Calculated properties

| Crystal | Symmetry | Case | Functional | Remark | Result | observed |
|---|---|---|---|---|---|---|
| ScAlN2 | R-3m | +2.25% shear strain between [1-100] and [11-20] | HSE06 | - | calculated minimum direct energy gap 3.857 eV | - |
| Ca2In3GaTe8 | Pm | +2.4% biaxial strain in the (010) plane | BLYP | - | calculated minimum direct energy gap 0.911 eV | - |
| Ba2Ag2SeTeBr2 | P4mm | - | HSE06 | - | calculated minimum direct energy gap 2.040 eV | - |
| LiZn2GaO4 | I-42m | - | HSE06 | - | calculated minimum direct energy gap 3.582 eV | - |
| chalcopyrite beryllium silicon nitride | I-42d | - | GW (G₀W₀@r2SCAN) | - | calculated minimum direct energy gap 5.363 eV | - |
| InAl2P2As | I-4m2 | - | PBEsol+D3(BJ) | - | calculated minimum direct energy gap 1.653 eV | - |
| MgAl2Se4 | P-42m | - | r2SCAN-L | - | calculated minimum direct energy gap 2.611 eV | - |
| chalcopyrite copper gallium selenide | I-42d | - | WC | doubtful: the gap is so narrow that the bands may be crossed or inverted | calculated minimum direct energy gap 0.043 eV | band gap 1.63 eV (chalcopyrite, 298 K) |
| ordered Si0.125Ge0.875 | P-4m2 | -2% uniaxial strain along [110] | HISS | - | calculated minimum direct energy gap 1.290 eV; strain energy 3.313 meV per atom; uniaxial stress (+ tensile, − compressive) -2.378 GPa | - |
| SnGe3Si2N8 | R-3m | - | HSE06 | - | calculated minimum direct energy gap 2.586 eV | - |
| Cs4H4TeSSe2 | Cm | - | HSE12s | - | calculated minimum direct energy gap 3.569 eV | - |
| Ga6P5As | Pmm2 | - | HSE06 | - | calculated minimum direct energy gap 2.186 eV | - |
| Sr2GeO4 | I4/mmm | - | RS-DDH | - | calculated minimum direct energy gap 5.885 eV | - |
| Li2SnGeSe3S | Cm | -1.6% biaxial strain in the (100) plane | optB86b-vdW | - | calculated minimum direct energy gap 1.732 eV | - |
| Pb3Sn3S4Se2 | P3m1 | -1% uniaxial strain along [0001] | HSE06 | - | calculated minimum direct energy gap 0.336 eV | - |
| corundum-type indium(III) oxide | - | +1.5% biaxial strain in the (11-20) plane, other dimensions held | HSE06 | - | calculated minimum direct energy gap 2.517 eV | unstrained In2O3 (bixbyite, Ia-3): band gap 2.93 eV |
| CdSnF6 | Fm-3m | on the lattice of CaSnF6 | MS1 | - | calculated minimum direct energy gap 4.262 eV | - |
| beta-HfMo2O8 | C2/c | +1% biaxial strain in the (001) plane | HSE06 | - | calculated minimum direct energy gap 4.546 eV; strain energy 1.507 meV per atom; average in-plane stress (tensile positive) 1.760 GPa | - |
| HfZr2C3 | P3m1 | +0.8% biaxial strain in the (0001) plane | HSE06 | - | calculated minimum direct energy gap 0.896 eV; strain energy 1.608 meV per atom; average in-plane stress (tensile positive) 1.971 GPa | - |
| BaGaAlSe4 | P4/nbm | +0.75% biaxial strain in the (001) plane | HSE06 | - | calculated minimum direct energy gap 3.172 eV; strain energy 0.562 meV per atom; average in-plane stress (tensile positive) 0.404 GPa | - |
| SeF4 (selenium tetrafluoride) | P21 | - | rVV10 | - | calculated minimum direct energy gap 4.415 eV | - |
| Na3YO3 | Pm-3m | on the lattice of Na3LaO3 | HSE06 | - | calculated minimum direct energy gap 2.957 eV | - |
| Cs2BiOF5 | I4mm | - | GW (G₀W₀@HSE06) | - | calculated minimum direct energy gap 5.752 eV | - |
| Cs2AuAs | Cmcm | +0.75% biaxial strain in the (001) plane | vdW-DF3-opt1 | - | calculated minimum direct energy gap 0.947 eV | - |
| Be3ZnSeTe3 | Pm | - | r²SCAN | - | calculated minimum direct energy gap 1.954 eV | - |
| cubic perovskite KTO | - | +3.6% shear strain between [001] and [110] | HSE06 | - | calculated minimum direct energy gap 4.017 eV | unstrained KTaO3 (Pm-3m): smallest direct gap 4.15 eV (295 K, spectroscopic ellipsometry) |
| wolframite-type magnesium molybdate | P2/c | -3.6% biaxial strain in the (001) plane | HISS | - | calculated minimum direct energy gap 4.708 eV | MgMoO4 (C2/m): optical gap 4.97 eV (the energy at which the edge's Urbach tails converge, from 100 to 500 K, by optical absorption, on a single crystal) |
| beta-arsenic tritelluride | - | - | HSE06+D3(BJ) | - | calculated minimum direct energy gap 0.276 eV | As2Te3 (C2/m): band gap 1.0 eV (298 K) |
| Li2ScO6I | R-3 | at 8 GPa | M05 | - | calculated minimum direct energy gap 6.272 eV | - |
| AlBN2 | Pc | +1.5% uniaxial strain along [001] | evGW@r2SCAN | - | calculated minimum direct energy gap 5.131 eV | - |
| Cs2KRbAu2P2 | Pm | at 8 GPa | evGW@r2SCAN | - | calculated minimum direct energy gap 1.375 eV | - |
| RbLi2SbBr6 | R-3 | +1.6% biaxial strain in the (0001) plane, other dimensions held | PBEsol | - | calculated minimum direct energy gap 2.917 eV | - |